Computed values

- Ba4PbSeI2 (space group P2/m): DFT-r2SCAN formation energy -1.72 eV/atom
- MnPd2Al4 (space group R-3m): DFT-PBEsol formation energy -0.60 eV/atom
- AgInSe2 (space group Imma): DFT-r2SCAN formation energy -0.44 eV/atom; vs experiment: AgInSe2 (I-42d): formation enthalpy = -241.8 kJ/mol
- Pb4HgTe5 (space group I4/mmm): PET-MAD-S 1.6 (machine-learned potential) formation energy -0.42 eV/atom
- Ti4N5 (space group I4/m): N12 (remark: doubtful: it includes the strain energy of another functional's geometry) formation energy -1.34 eV/atom
- Ti5S4Se6 (space group Cm), Cm ordering, 50% unlike pairs: SevenNet-l3i5 (machine-learned potential) (remark: doubtful: it includes the strain energy of another functional's geometry) formation energy -1.19 eV/atom
- C6Al2Cl10N2Te4 (space group P-1): r²SCAN+D3(BJ) formation energy -0.57 eV/atom
- In4P2AsSb (space group P3m1): DFT-r2SCAN formation energy -0.29 eV/atom
- LaLi5 (space group F-43m): DFT-r2SCAN formation energy 0.07 eV/atom
- C2HCl5 (space group P21/c): PET-OMAD-S+D3(BJ) (machine-learned potential) formation energy -0.30 eV/atom
- Zn4SSeTe2 (space group P-4m2): DFT-PBEsol formation energy -0.53 eV/atom
- Ba2Ir4In3Ga (space group P-4m2): PET-OMat-S (machine-learned potential) formation energy -0.23 eV/atom
- Ti2WGa2 (space group P4/mbm): PET-OMat-S (machine-learned potential) formation energy -0.30 eV/atom
- Mg2GaVO6 (space group R3): DFT-PBEsol formation energy -2.46 eV/atom
- Zr3Ti3CN2 (space group P31m): BEEF-vdW (remark: doubtful: it includes the strain energy of another functional's geometry) formation energy -0.95 eV/atom
- TiWPt2Si2 (space group P21/m): DFT (LDA) (remark: doubtful: it includes the strain energy of another functional's geometry) formation energy -0.68 eV/atom
- Rh3Pt5 (space group I-4m2): PET-OMAD-S (machine-learned potential) formation energy -0.03 eV/atom
- B2 VRu (space group Pm-3m): PET-OMat-S (machine-learned potential) formation energy -0.22 eV/atom
- Hg3ZrSe2Br6 (space group P21/c): PET-MAD-S 1.6 (machine-learned potential) formation energy -1.04 eV/atom
- Ag2InSbSe4 (space group Cmme): OFR2 (remark: doubtful: it includes the strain energy of another functional's geometry) formation energy -0.29 eV/atom
- Na2PdSe2 (space group Cmc21): OFR2 formation energy -0.86 eV/atom
- Y4AsSb2Se (space group Imma), Imma ordering, 46% unlike pairs: DFT-PBEsol formation energy -1.48 eV/atom
- Cu2CoCl4 (space group I-42m): DFT (LDA) (remark: doubtful: it includes the strain energy of another functional's geometry) formation energy -0.54 eV/atom
- Lu2O3 (space group Cmcm): DFT-PBEsol formation energy -3.52 eV/atom; vs experiment: Lu2O3 (Ia-3): formation enthalpy = -1878 kJ/mol (powder, 298 K, combustion calorimetry)